MoNb2Ru9 (space group #123), at p = 4 GPa
functional: GGA-PBEsol
volume per atom: 14.1 Å³/atom

Ta2O5 (space group Pmmn), +1.5% biaxial strain in the (100) plane
functional: PET-OMat-S+D3(BJ) (machine-learned potential)
volume per atom: 14.3 Å³/atom
measured: unstrained Ta2O5 (Pmmm): volume 12.73 Å³/atom (diffraction)

Ba3H6N2Se12Sr (space group #174), at p = 8 GPa
functional: PET-OMAD-S+D3(BJ) (machine-learned potential)
volume per atom: 18.0 Å³/atom

BrCu2I (space group #156)
functional: GFN1-xTB (tight binding)
volume per atom: 27.3 Å³/atom

AsIn4P2Sb (space group #115)
functional: r²SCAN
volume per atom: 28.6 Å³/atom

Fe4S3Te (space group #99)
functional: PBE+D3(BJ)
volume per atom: 16.6 Å³/atom

AgI6Rb2Sb (space group #123)
functional: GGA-PBEsol
volume per atom: 41.6 Å³/atom

Ga2NP (space group P4/mmm)
functional: PET-MAD-S 1.6 (machine-learned potential)
volume per atom: 13.3 Å³/atom

Si2GeSn (space group P3m1)
functional: r²SCAN
volume per atom: 24.2 Å³/atom

Al2Nb (space group #180)
functional: GGA-PBEsol
volume per atom: 16.6 Å³/atom

HgS2Zn (space group #156)
functional: GGA-PBEsol
volume per atom: 22.2 Å³/atom

MoNbSe6Sn (space group #156), at p = 4 GPa
functional: vdW-DF-cx
volume per atom: 21.1 Å³/atom